First-principles data

compound, space group, system, functional, remark, result, expt.
CsClF2, C2/m, -, r2SCAN0, -, calculated Eg (direct) 6.850 eV, -
GaAl2N3, P31m, -, DD-r2SCANH, -, calculated energy band gap 5.6 eV, "GaAl2N3 (alloy, P63mc): band gap 4.87 eV (film, optical transmittance and reflectance)"
IrPdO2, R-3m, -, r2SCAN+rVV10, -, calculated energy band gap 0.0 eV, -
InSbSSe2, P3m1, -, DFT (LDA), -, V/N 24 Å3/atom, -
BaMgS2O8, R-3, -, MN12-L, -, effective mass of electrons 0.48 m0, -
Cu2ZnGeTeSe3, P1, -, SevenNet-l3i5 (machine-learned potential), -, B0 57 GPa, -
Ti2IrSi3, P4/mmm, -, DFT-PBEsol, -, lowest q = 0 optical phonon frequency ν_opt (minus sign if imaginary) 82.82 cm-1, -
Al2SeS, R3m, -, rev-vdW-DF2, -, elastic constant C13 9.84 GPa; elastic constant C33 36.04 GPa; elastic constant C44 9.16 GPa; Poisson's ratio (Hill) 0.247, -
AuMg4, I4/mmm, -, optB88-vdW, -, lowest q = 0 optical phonon frequency ν_opt (minus sign if imaginary) 84.43 cm-1, -
CSi3, P3m1, -, r2SCAN+rVV10, -, V/N 15 Å3/atom, -
BeZn3Te4, P-4m2, -, DFT (r2SCAN), -, lattice parameter a 4.237 Å; lattice parameter c 12.05 Å; crystallographic density Dx 5.492 g/cm^3; mean nearest-neighbour (NN) spacing 2.583 Å; shortest Te–neighbor distance in the first coordination shell 2.504 Å; longest Te–neighbour distance in the first coordination sphere 2.637 Å, -
TaNbPt2Pd8, C2/m, "ε = +4.5% along [100], all other strain components zero", HSEsol+SOC, -, calculated energy band gap 0.0 eV, -
Ba4Tl3InBi2As2, Cm, -, DFT-PBEsol, -, direction-averaged hole mass mh (harmonic mean) 0.500 m0; shear modulus (VRH average) 16.33 GPa; aggregate Young's modulus Y (VRH) 41.85 GPa; highest Γ-point phonon frequency of the simulation cell 139.6 cm-1; ΔH_mix relative to Ba4Tl3InAs4 (Cm) and Ba4Tl3InBi4 (Cm) 14.42 meV/atom; Poisson's ratio (Hill) 0.281, -
CaCd3Ru2Zn6, R3m, -, vdW-DF-cx, doubtful: it includes the strain energy of another functional's geometry, ΔH_mix relative to Ca2RuZn3 (R-3m) and Cd2RuZn3 (R-3m) -21.60 meV/atom, -
RbCaSbCl6, P312, -, hybrid DFT (HSE06), -, crystallographic density Dx 2.431 g/cm^3; mean nearest-neighbour (NN) spacing 2.752 Å; lattice parameter a 7.093 Å; average of the 2 shortest interatomic distances from the Cl site 2.707 Å, -
CaInVF6, P312, [0001] axis strained uniaxially by -2.25%, WC, -, magnetization M 0.2 μB per atom, -